First-principles data

BEEF-vdW gives As1 C2 Hf4 S1 [P6̄m2] a V/N of 15.4 Å^3/atom. TM gives N1 Ti4 [Pm3̄m] (using the Zr₄N cell parameters) a DOS within ~0.2 eV of EF of 1.290 states/eV per atom, a spin polarization P close to the Fermi level of -16.84 % and a maximum atom-resolved spin moment of 0.353 μ_B. PBEsol gives Al2 Ga3 N6 Y1 [P4̄m2] a static k value of 11.3. PBEsol predicts that As2 Ca1 Cu2 La1 [P3̄m1] has a shear modulus (VRH average) of 50.91 GPa, an E_VRH of 126.2 GPa, a C11 of 180.9 GPa, a C12 of 57.58 GPa, a C13 of 43.47 GPa and a C33 of 104.1 GPa. r2SCAN predicts that As3 Ga1 In5 P1 Sb2 [P1] (biaxially strained by +1.2% in the (010) plane) has a lattice parameter along the a axis of 6.224 Å, a b-axis lattice constant of 6.077 Å, a lattice constant c of 9.826 Å, a ρ of 5.382 g/cc, an average distance from each atom to its closest neighbor of 2.596 Å and a shortest Ga–neighbor distance in the first coordination shell of 2.436 Å. PET-OMAD-S (machine-learned potential) predicts that Hf3WC4 [Pm-3m] has a shear modulus (VRH average) of 169.8 GPa, an E_VRH of 417.4 GPa, a C11 of 564.2 GPa, a C12 of 102.6 GPa, a C44 of 138.1 GPa and a Poisson's ratio (Hill) of 0.229. HSE06 predicts that Co5 Ir1 Ta2 [Amm2] has a computed Eg of 0.00 eV. SCAN gives Al6 Cu1 Pt1 Ru4 [C2/m] (remark: doubtful: it includes the strain energy of another functional's geometry) a mixing energy relative to Ru₂PtAl₃ and Ru₂CuAl₃ in the Cmmm structure of -23.61 meV atom⁻¹. HSE12 predicts that Y1 Zn3 [Pm3̄m] has a V/N of 19.7 Å^3/atom. Experiment gives Y1 Zn3 (Pnma) a volume of 18.62 Å³/atom (diffraction). PBEsol predicts that Mo1 Pt2 [Immm] (+1.6% (100) biaxial strain, out-of-plane dimension fixed) has a DOS within ~0.2 eV of EF of 0.639 states/eV per atom, an average Fermi velocity of 5.127 10⁵ m/s, a ΔE vs. the undeformed cell of 16.55 meV atom⁻¹ and an avg. in-plane stress (+ = tension) of 10.62 GPa. HSE06 gives HfZrCSe [R3m] a heat of formation of -1.36 eV/atom. PBEsol gives Au1 In3 P4 [I4̄2m] a heat of formation of -0.02 eV/atom. HSE06 gives Ag1 F8 Lu1 Sr2 [I4/mmm] a heat of formation of -3.64 eV/atom. PBEsol gives ordered GaAs₀.₂₅P₀.₂₅Sb₀.₅ [I4̄] (+1% axial strain in the [100] direction) a V/N of 24.7 Å^3/atom. r²SCAN+SOC gives C1 Nb1 Sn1 V1 [P3̄m1] a DOS within ~0.2 eV of EF of 0.527 states/eV per atom. r²SCAN+D3(BJ) gives Cd2 Mg1 Te3 [Cmc2₁] (-1.5% axial strain in the [001] direction) a ΔE vs. the undeformed cell of 1.269 meV atom⁻¹ and an applied uniaxial stress (σ > 0 for tension) of -0.784 GPa. r2SCAN predicts that Ba1 Pt2 Zn2 [I4/mmm] (at 1 GPa) has a V/N of 20.7 Å^3/atom. LDA predicts that ordered AlAs₀.₂Sb₀.₈ [R3m] has an electron band mass of 0.13 m0. PBEsol predicts that Al1 Ga2 N2 P1 [P3m1] has a bulk modulus K of 135 GPa. PBEsol+SOC gives Ti3RePd2 [P4/mmm] (on the lattice of Ti3ReNi2) a DOS within ~0.2 eV of EF of 0.975 states/eV per atom. r2SCAN predicts that Al1 Cd1 Ga1 S1 Te3 [P1] has a ρ of 4.859 g/cc, an average distance from each atom to its closest neighbor of 2.478 Å, a lattice parameter along the a axis of 6.068 Å, a b-axis lattice constant of 6.146 Å, a lattice constant c of 7.080 Å and an average distance from Te to its 3 nearest neighbors of 2.699 Å. r2SCAN predicts that Cu3 Ti1 [P6₃/mmc] has a ρ of 7.744 g/cc, an average distance from each atom to its closest neighbor of 2.580 Å, a lattice parameter along the a axis of 5.314 Å, a lattice constant c of 4.183 Å and an avg. NN distance at the Cu site (12 neighbors) of 2.621 Å. PBEsol gives Ca1 Cd1 Cu4 O6 [Pmm2] a V/N of 11.9 Å^3/atom. N12-SX gives MgLaAg2 [Fm-3m] a computed Eg of 0.00 eV. LDA+SOC gives Ag1 In2 Na1 Se3 Te1 [P1] a computed Eg of 0.37 eV. r2SCAN predicts that chalcopyrite-type ZnSnSb₂ (biaxially strained by +2.4% in the (001) plane) has a ΔE vs. the undeformed cell of 7.776 meV atom⁻¹ and an avg. in-plane stress (+ = tension) of 1.579 GPa. PBEsol gives B2 YAg a DOS within ~0.4 eV of EF of 0.808 states/eV per atom, a shear modulus (VRH average) of 32.40 GPa, an E_VRH of 85.10 GPa, a C11 of 108.2 GPa, a C12 of 59.69 GPa and a C44 of 39.34 GPa. Experiment gives it a C11 of 102.4 GPa (300 K, experiment quoted from Morris et al. 2004), a C12 of 54 GPa (300 K, experiment quoted from Morris et al. 2004) and a C44 of 37.2 GPa (300 K, experiment quoted from Morris et al. 2004). r2SCAN predicts that Hg2 In1 Rb1 Se4 [I222] (using the CsHg₂InSe₄ cell parameters) has a lowest optical phonon frequency at Γ (imaginary shown as negative) of 27.12 cm⁻¹, a one-third of the trace of the high-frequency dielectric tensor of 5.080 and a polarization-averaged long-wavelength refractive index of 2.254. PBEsol predicts that Sr2Pt3Sn [R-3m] has a C33 of 186.8 GPa, a C44 of 28.26 GPa, a Drude ħω_p (rms average over x, y and z) of 5.080 eV, a Drude ħω_p (ab-plane component) of 3.981 eV, a Drude plasma frequency for light polarized along c of 6.762 eV and a directionally averaged resistivity–mean free path product of 12.39 10⁻¹⁶ Ω m². HSE12s predicts that ordered Cd₀.₇₅Mg₀.₂₅Se [R3m] has a computed smallest valence-to-conduction band gap at the same k-point of 1.905 eV. HSE06 gives Nb1 S6 Sn1 Ta1 [Cm] a computed Eg of 0.65 eV. LDA predicts that ordered Sn₀.₂₅Ge₀.₇₅S₀.₅Se₀.₅ [R3m] (at 1.5 GPa) has a V/N of 20.7 Å^3/atom.